DFT results

Mg4CuPdGe2 (P-6m2) was studied in SCAN, where its electronic density of states near the Fermi level (within about 0.2 eV) equals 0.343 states/eV per atom.

iridium sesquiselenide (R-3m) was studied in r2SCAN+rVV10, where its formation energy from the elements equals -0.2 eV/atom.

Within rev-vdW-DF2, ScSb3Se4Te2 (Cm) (remark: doubtful) is found to have a hole conductivity effective mass (directional harmonic mean) of 0.343 m0.

Within rVV10, Hf2TaVS8 (P3m1) (on the lattice of Hf2TaZrS8) is found to have a calculated band gap of 0.0 eV.

Within PBEsol, In2Ga3NSb4 (R3m) is found to have a formation energy from the elements of 0.2 eV/atom.

ordered Al0.5Ga0.5N (P3m1) (P3m1 ordering, 12% unlike pairs) was studied in r2SCAN, where its average volume per atom equals 11 Å3/atom.

VAu7 (I4/mmm) was studied in SevenNet-l3i5 (machine-learned potential), where its G_VRH equals 18.10 GPa, its VRH Young's modulus equals 51.98 GPa, its elastic tensor component C11 equals 162.3 GPa, its elastic tensor component C12 equals 122.7 GPa, its elastic tensor component C13 equals 124.3 GPa and its elastic tensor component C33 equals 147.6 GPa.

Within r2SCAN+D3(BJ), Ga2TeSe (P3m1) is found to have a formation energy from the elements of -0.5 eV/atom.

Within r2SCAN+rVV10, VTe2 (P63mc) (+2.25% biaxial strain in the (0001) plane) (remark: doubtful) is found to have a strain energy of 4.647 meV/atom and a mean in-plane stress σ∥ (positive = tensile) of 1.448 GPa.

Within r2SCAN, L12 PtNi3 (Pm-3m) (-1.5% uniaxial strain along [110]) is found to have a net spin moment of 0.7 μB per atom. As measured, unstrained PtNi3 (Cu3Au type (L1_2), ordered, Pm-3m) has a saturation moment per atom of 0.38 μB (annealed, ordered; extrapolated to 0 K).

3R-tantalum carbosulfide (R-3m) was studied in HSE06+D3(BJ), where its average volume per atom equals 15 Å3/atom.

Within r2SCAN, NaGaCr2O8 (C2/m) (biaxial ε∥ = +2.4%, (100) plane) is found to have a calculated minimum direct band gap of 2.298 eV.

Mg4Mo3WN8 (Imm2) (biaxial ε∥ = -1%, (001) plane) was studied in MACE-MPA-0 (machine-learned potential), where its strain energy equals 2.558 meV/atom and its mean in-plane stress σ∥ (positive = tensile) equals -4.103 GPa.

Within HSE06, TaTiSi4 (P2/c) (biaxial ε∥ = +1.5%, (100) plane) is found to have an average volume per atom of 14 Å3/atom.

Within SCAN, RbMnS2 (I-4m2) (on the lattice of RbMnSe2) is found to have a net spin moment of 1.0 μB per atom.

C2H10N2OSe3W (P2_1/c) (constrained to the C2H10N2OS3W lattice) was studied in r2SCAN+D3(BJ), where its calculated minimum direct band gap equals 2.204 eV.

Within BLYP, Ga5N3P2 (R3m) (biaxial ε∥ = +3%, (0001) plane) is found to have an electronic density of states near the Fermi level (within about 0.2 eV) of 0.045 states/eV per atom.

NiFe (P4_2/mmc) (input space group Pmmm, No. 47) was studied in SevenNet-l3i5 (machine-learned potential), where its average volume per atom equals 11 Å3/atom. When NiFe (P4/mmm) is measured, the volume is 11.49 Å³/atom (diffraction).

FePdSe4 (P2_1/c) was studied in r2SCAN, where its electronic density of states near the Fermi level (within about 0.4 eV) equals 0.620 states/eV per atom.

Within evGW@r2SCAN, ordered GaSe0.5S0.5 (Cm) (-3% strain applied along the [100] axis) (remark: doubtful: the step to a band edge, which was taken from another method's bands, may not hold here) is found to have a calculated band gap of 2.6 eV.

Within PBEsol, Zr3V (Cmcm) is found to have an average volume per atom of 20 Å3/atom.

Within PBEsol, MgZr2N (C2/m) is found to have an electronic density of states near the Fermi level (within about 0.2 eV) of 0.713 states/eV per atom and a mean magnitude of the group velocity on the Fermi surface of 2.959 10⁵ m/s.

Within HSE06, MnFeCo3PtNi2 (P2/m) is found to have a calculated band gap of 0.0 eV.

BiSO (I4/mmm) was studied in PBEsol, where its elastic tensor component C33 equals 115.7 GPa, its elastic tensor component C44 equals 2.07 GPa and its νH equals 0.396.